## orthorhombic La$_3$SiSb in #65
r2SCAN+rVV10 results
volume per atom: 30.7 Å^3/atom

## orthorhombic RbPO$_2$F$_2$ (rubidium difluorophosphate) in #62
r2SCAN results
volume per atom: 16.8 Å^3/atom
experiment: volume 17.12 Å³/atom (diffraction)

## trigonal GdAuTe$_2$ in #156
r2SCAN results
volume per atom: 31.2 Å^3/atom

## orthorhombic BaTe$_2$O$_6$ in #63
r2SCAN results
volume per atom: 14.7 Å^3/atom

## LiH3As2O7 in P-1
r2SCAN results
volume per atom: 12.0 Å^3/atom

## orthorhombic Mn$_6$C in #63
r2SCAN results
volume per atom: 12.3 Å^3/atom

## TaAu in P4/mmm
r2SCAN results
volume per atom: 17.3 Å^3/atom

## tetragonal MgZnTe$_2$ in #115
r2SCAN+rVV10 results
volume per atom: 30.7 Å^3/atom

## orthorhombic Mn$_5$As$_4$ in #36
r2SCAN results
volume per atom: 17.3 Å^3/atom

## Zr3NiO in Cmcm
r2SCAN results
volume per atom: 16.0 Å^3/atom

## CaB2C6 in Cmmm
r2SCAN results
volume per atom: 11.5 Å^3/atom

## cubic In$_3$AlSb$_4$ in #215
r2SCAN+rVV10 results
volume per atom: 33.2 Å^3/atom